S2SeSn3 [No. 139]
functional: DFT-PBEsol
average volume per atom: 24 A^3/atom

BP [No. 187]
functional: rev-vdW-DF2
compression modulus: 71 GPa
experiment: BP (F-43m): bulk modulus 175 GPa (polycrystal, 298 K)

WC-type NV
functional: DFT-PBE
remark: doubtful
N(E) within ~0.2 eV of E_F: 0.157 states/eV per atom

CdZn4S5 [I-4m2], on the lattice of CdZn4Se5
functional: DFT (r2SCAN)
calculated E_gap: 1.6 eV
experiment: CdZn4S5 (alloy, F-43m): band gap 3.25 eV (film, 190 nm, optical absorption)